Calculated properties

Formula	Symmetry	System	observed	Theory	Volume [Å³ per atom]
BiGeTaO6	P-1	-	-	r2SCAN+rVV10	13
monoclinic P₂O₅	C2, No. 5	-	P2O5 (Pnma): volume = 11.69 Å³/atom (diffraction)	r2SCAN+rVV10	12
monoclinic Li₇Co₃O₁₀	C2/m, No. 12	-	-	r2SCAN+U	8
cubic Na₃SbS₄	I4̄3m, No. 217	-	Na3SbS4 (P-421c): volume = 23.39 Å³/atom (diffraction)	r2SCAN meta-GGA	23
CsBCl4	P42/nmc	-	-	r2SCAN+rVV10	29
NaB2F7	P21/m	-	-	DFT (PBE)	16
Lu3O2NSe	R3m	-	-	r2SCAN meta-GGA	16
orthorhombic ScHS₂	Cmc2₁, No. 36	-	-	r2SCAN+rVV10	20
hexagonal V₂WGaB₅	P6̄m2, No. 187	-	-	DFT (PBE)	10
monoclinic CsSnI₃	C2/m, No. 12	-	CsSnI3 (Pnma): volume = 43.59 Å³/atom (300 K, diffraction)	r2SCAN+rVV10	45
monoclinic Cr₂Nb₄O₁₃	C2/m, No. 12	-	-	r2SCAN+U	15
TlScSe2	R-3m	-	-	r2SCAN+rVV10	26
cubic TaTl₃Po₄	I4̄3m, No. 217	-	-	r2SCAN+rVV10	37
Cr2VO6	Fdd2	-	-	r2SCAN+U	10
OsAlSi	P213	no spin	-	DFT (PBE)	17
trigonal PrRuTcO₆	P312, No. 149	-	-	r2SCAN meta-GGA	13
CsTa(PO4)2	P-3	-	-	r2SCAN meta-GGA	17
orthorhombic MnGeO₃	Pnna, No. 52	-	MnGeO3 (Pbca): volume = 12.07 Å³/atom (diffraction)	r2SCAN+U	10
monoclinic MnBr₂	C2/m, No. 12	-	-	r2SCAN+U	28
MnF4	C2	-	-	r2SCAN+U	11
monoclinic NiSiP	P2₁/c, No. 14	-	-	DFT (PBE)	14
cubic Cs₆TeI₂	Fm3̄m, No. 225	-	-	DFT (PBE)	79
monoclinic SrV₂O₆	C2/m, No. 12	-	SrV2O6 (Pnma): volume = 12.49 Å³/atom (diffraction)	r2SCAN+rVV10	15
trigonal LiSbSe₂	P3̄m1, No. 164	-	-	r2SCAN+rVV10	23